Benchmark for Tutton salt Cs2Cu(SO4)2·6H2O

Volume: expt.: 11.78 Å³/atom (293 K, diffraction) | calculated: DFT (r2SCAN) 11.72 Å³/atom; r2SCAN+U+rVV10 11.34 Å³/atom